DFT-r2SCAN run on MgHf2Zn6 [P6/mmm] finished: volume scaling exponent of the magnetic moment = 2.25, bulk modulus (K) = 101 GPa
DFT-r2SCAN run on CrAu5 [C2/m] finished: volume scaling exponent of the magnetic moment = 0.27, bulk modulus (K) = 144 GPa
DFT-r2SCAN run on Fe6CoGe (iron cobalt germanide) [P4/mmm, tetragonal] finished: volume scaling exponent of the magnetic moment = 0.66, bulk modulus (K) = 158 GPa
DFT-r2SCAN run on LaFe2Si (lanthanum iron silicide) [R-3m, rhombohedral] finished: volume scaling exponent of the magnetic moment = 1.26, bulk modulus (K) = 90.9 GPa
DFT-r2SCAN run on Sc-Fe-Pt compound Sc2FePt9 [P4/mmm, tetragonal] finished: volume scaling exponent of the magnetic moment = 0.64, bulk modulus (K) = 228 GPa
r2SCAN+rVV10 run on Gd3SiI3 [I4132, cubic] finished: volume scaling exponent of the magnetic moment = 0.12, bulk modulus (K) = 36.4 GPa
DFT-r2SCAN run on Y-Mn-Ga compound Y3MnGa12 [P4/mmm, tetragonal] finished: volume scaling exponent of the magnetic moment = 0.55, bulk modulus (K) = 71.1 GPa
DFT-r2SCAN run on Y-Mg-Ni compound Y2MgNi9 [R3m, rhombohedral] finished: volume scaling exponent of the magnetic moment = 1.56, bulk modulus (K) = 147 GPa
DFT-r2SCAN run on Mg-Ti-Ir-In compound MgTiIrIn [P4mm, tetragonal] finished: volume scaling exponent of the magnetic moment = 4.71, bulk modulus (K) = 91.9 GPa
DFT-r2SCAN run on Ni-Rh-Pt compound NiRh2Pt [I-4m2, tetragonal] finished: volume scaling exponent of the magnetic moment = 3.13, bulk modulus (K) = 252 GPa
DFT-r2SCAN run on Ti-Ta-Fe compound Ti3TaFe8 [R3m, rhombohedral] finished: volume scaling exponent of the magnetic moment = 1.30, bulk modulus (K) = 159 GPa
DFT-r2SCAN run on full-Heusler SnHfCo2 finished: volume scaling exponent of the magnetic moment = 1.10, bulk modulus (K) = 171 GPa
DFT-r2SCAN run on Co-Ni compound Co2Ni [C2/m, monoclinic] finished: volume scaling exponent of the magnetic moment = 0.53, bulk modulus (K) = 224 GPa
DFT-r2SCAN run on Zr-Ta-Ru compound ZrTaRu2 [P4/mmm, tetragonal] finished: volume scaling exponent of the magnetic moment = 4.95, bulk modulus (K) = 212 GPa
DFT-r2SCAN run on Mo-Co-Ir compound MoCoIr2 [Cmcm, orthorhombic] finished: volume scaling exponent of the magnetic moment = 1.96, bulk modulus (K) = 301 GPa
r2SCAN+U run on FeCo4La3Sr2O15 [R3m, rhombohedral] finished: volume scaling exponent of the magnetic moment = 0.81, bulk modulus (K) = 177 GPa
DFT-r2SCAN run on Sc-Hf-Fe compound ScHf2Fe9 [R-3m, rhombohedral] finished: volume scaling exponent of the magnetic moment = 0.85, bulk modulus (K) = 150 GPa
DFT-r2SCAN run on Ce-Ir compound CeIr5 [P6/mmm, hexagonal] finished: volume scaling exponent of the magnetic moment = 12.5, bulk modulus (K) = 252 GPa
DFT-r2SCAN run on Sr2MnO3S [P4/nmm] finished: volume scaling exponent of the magnetic moment = 0.41, bulk modulus (K) = 91.3 GPa
DFT-r2SCAN run on Fe3Al (triiron aluminide) [I4/mmm, tetragonal] finished: volume scaling exponent of the magnetic moment = 0.77, bulk modulus (K) = 146 GPa [experiment: Fe3Al (Fm-3m): bulk modulus = 147 GPa (sound velocities)]
DFT-r2SCAN run on CeOs4B4 (cerium osmium boride) [P42/n, tetragonal] finished: volume scaling exponent of the magnetic moment = 7.90, bulk modulus (K) = 268 GPa
DFT-r2SCAN run on Y3PdN (yttrium palladium nitride) [Cmcm, orthorhombic] finished: volume scaling exponent of the magnetic moment = 0.70, bulk modulus (K) = 92.6 GPa
DFT-r2SCAN run on BaCe2CoS5 (barium cerium cobalt sulfide) [I4/mcm, tetragonal] finished: volume scaling exponent of the magnetic moment = 0.88, bulk modulus (K) = 55.2 GPa
DFT-r2SCAN run on Zr-Mn-Zn compound Zr3Mn8Zn [P3m1, trigonal] finished: volume scaling exponent of the magnetic moment = 1.25, bulk modulus (K) = 76.5 GPa